1. Ag2Sr2Se3 (space group C2/m, monoclinic): r2SCAN calculated electronic band gap 1.3 eV
2. HgCd4SeTe4 (space group Imm2, orthorhombic): PET-OMAD-S (machine-learned potential) volume per atom 33 Å^3/atom
3. InScTe2 (space group P6_3/mmc, hexagonal): PBEsol (remark: without LO-TO splitting) ω_max(Γ) 251 cm-1
4. Mn3CrMo2 (space group R-3m, rhombohedral): BLYP volume per atom 13 Å^3/atom
5. InMoO4F (space group C2/m): DD-RSH-CAM calculated electronic band gap 7.8 eV
6. MoTa2Nb (space group F-43m, cubic), constrained to the NbW2Mo lattice: SCAN+rVV10 density of electronic states g(E) within roughly 0.2 eV on either side of the Fermi level 0.949 states/eV per atom
7. Mg4CdS4Se (space group I-4m2, tetragonal), biaxial ε_∥ = -4.5%, (110) plane: optB86b-vdW volume per atom 23 Å^3/atom
8. Pb3GeSn2 (space group P3m1): GAM E_form 0.2 eV atom⁻¹
9. PbLiCa (space group I4/mmm, tetragonal): PET-OMAD-S (machine-learned potential) frequency of the lowest Γ-point optical mode (negative values denote imaginary frequencies) 46.20 cm-1
10. Al3GaPSb3 (space group Amm2): MACE-MPA-0 (machine-learned potential) bulk modulus 55 GPa
11. BiCo4Mn4Sb3 (space group P-43m, cubic): PBEsol density ρ 8.907 g/cc, nearest-neighbor distance averaged over all atoms 2.478 angstrom, unit-cell parameter a 5.769 angstrom, average distance from the Co site to its 8 nearest neighbors 2.498 angstrom
12. RbBaSbCl6 (space group P312): HSE06 calculated minimum direct band gap 4.500 eV
13. SnMnLi2Se4 (space group I-4, tetragonal), +3% biaxial (001) strain at constant perpendicular cell length: r2SCAN calculated electronic band gap 1.8 eV [experiment: unstrained SnMnLi2Se4 (orthorhombic): band gap 2.03 eV]
14. Ga4ZnAs4S (space group R3m, rhombohedral): PBEsol m_h* (harmonic average over directions) 0.105 m0, polycrystalline shear modulus in the Voigt-Reuss-Hill approximation 41.41 GPa, modulus of elasticity (Hill average) 103.8 GPa, stiffness matrix element C11 133.6 GPa, stiffness matrix element C12 42.25 GPa
15. AlIn2As3 (space group P3m1, trigonal): PBEsol E_form -0.3 eV atom⁻¹
16. B1 ZnS: r2SCAN volume per atom 16 Å^3/atom [experiment: ZnS (P63mc): volume 19.81 Å³/atom (diffraction)]
17. cubic Sr2Si (space group Fm-3m): r2SCAN calculated minimum direct band gap 0.531 eV
18. Au2C (space group P63/mmc), on the lattice of Au2B: PBEsol frequency of the lowest Γ-point optical mode (negative values denote imaginary frequencies) -34.55 cm-1
19. CaLa2Zn (space group P4/mmm): HSE06 calculated electronic band gap 0.0 eV
20. Ru2CaSiGe (space group I4mm, tetragonal): optPBE-vdW E_form -0.6 eV atom⁻¹
21. Te2O2I7Br (space group P1, triclinic): BEEF-vdW E_form -0.4 eV atom⁻¹
22. Ta3Pb (space group Cmcm): HSE06 (remark: without LO-TO splitting) ω_max(Γ) 189 cm-1
23. RuW2 (space group Cmmm, orthorhombic): r2SCAN (remark: without LO-TO splitting) ω_max(Γ) 216 cm-1
24. Zn2K2STe2 (space group C2/m, monoclinic): r2SCAN conduction-band effective mass 0.32 m0
25. GaPtBa (space group P6_3/mmc, hexagonal): SevenNet-l3i5 (machine-learned potential) stiffness matrix element C44 14.00 GPa, Poisson's ratio from the Hill-averaged bulk and shear moduli 0.408, v_L (polycrystal) 2.828 km/s, transverse acoustic velocity v_T in polycrystalline form 1.116 km/s, θ_D^el 124.5 K
26. Nb2Zn (space group I4/mmm): r2SCAN volume per atom 17 Å^3/atom
27. Zn6S3Se2Te (space group P3m1): PBEsol (remark: doubtful: the gap is so narrow that the bands may be inverted) conduction-band effective mass 0.12 m0
28. Au6Nb2Ta (space group R-3m, rhombohedral), at 2 GPa: HSE06 density of electronic states g(E) within roughly 0.2 eV on either side of the Fermi level 0.213 states/eV per atom
29. SnPbIn2K2 (space group P4mm, tetragonal): r2SCAN+rVV10 volume per atom 33 Å^3/atom
30. SrBaPF (space group P4/nmm, tetragonal): HSE06 calculated minimum direct band gap 2.159 eV
31. K2Li4LaAcAs4 (space group C2/m): r2SCAN frequency of the lowest Γ-point optical mode (negative values denote imaginary frequencies) 68.79 cm-1, orientationally averaged electronic relative permittivity ε_r,∞ 7.720, long-wavelength refractive index n_∞ averaged over polarisation directions 2.778
32. PtZrSSe3 (space group P3m1, trigonal), biaxial ε_∥ = +2.25%, (0001) plane: r2SCAN+D3(BJ) out-of-plane strain ε_⊥ for the (0001) orientation -1.951 %